At the LAK level, rock salt RbCl in Fm-3m shows a me* of 0.43 m_0. In the lab, it shows an electron mass of 1 m_e (polaron mass, low magnetic field, approximate, cyclotron resonance). At the HSE06@PBE level, a (110)-oriented surface of Mg1 Se2 Sr1 in P4/mmm (film thickness 8.9 Å) shows an electron affinity of 3.29 eV. At the PBE level, S3 Se1 Sn4 in Pm shows a hole eff. mass (directional harmonic avg.) of 0.446 m_0. According to r2SCAN, Ga1 In1 S3 in R3c (remark: doubtful) has a direction-averaged optical dielectric constant of 8.761 and an orientationally averaged refractive index in the long-wavelength limit of 2.960. According to PBEsol, the (11-20) surface of wurtzite AlP in P63mc (5.8 Å film) has a calculated Eg of 1.24 eV. Experiment gives bulk AlP (F-43m) a band gap of 2.45 eV (300 K, indirect absorption edge). At the PW91 level, the (001) surface of B19 TiPt in Pmma (9.6 Å film) (remark: doubtful: it includes the strain energy of another functional's geometry) shows an E_surf of 1.73 J m-2. At the vdW-DF-cx level, a (110)-oriented surface of rock salt YBi (film thickness 8.8 Å) shows a mean density of states in a window of roughly ±0.2 eV centred on EF of 0.296 states/eV per atom. According to PBE, Hf1 O4 W1 in P21 (remark: without LO-TO splitting) has a highest phonon wavenumber at q = 0 (without LO–TO splitting) of 738 1/cm.